Computed values

ZrHfO4 (I-4m2, No. 119); r²SCAN; V/N: 14 Å³/atom
Sr3BaS6 (Imm2, No. 44); PBEsol; V/N: 25 Å³/atom
chalcopyrite ZnGeP2; PBE; V/N: 21 Å³/atom [experiment: volume 20.05 Å³/atom (diffraction)]
Ga2InSc2Y2N7 (Imm2, No. 44); PBEsol; V/N: 12 Å³/atom
BiInAg2Li4 (R3m, No. 160); MACE-MPA-0 (machine-learned potential); V/N: 19 Å³/atom
Ga4PtRhLi2 (R-3m, No. 166); PBE; V/N: 14 Å³/atom
FePd (R-3m, No. 166); EAM (force field); V/N: 13 Å³/atom
ZnMgSi2N4 (Pc, No. 7); PET-MAD-S 1.6 (machine-learned potential); V/N: 10 Å³/atom
Ru4GeB (P4mm, No. 99); r²SCAN; V/N: 13 Å³/atom
NbTaN (P1, No. 1); PBEsol; V/N: 13 Å³/atom
InAlMg2 (P2/m, No. 10); rev-vdW-DF2; V/N: 22 Å³/atom
V2Hf2CN3 (C2/m, No. 12); PET-MAD-S 1.6 (machine-learned potential); V/N: 10 Å³/atom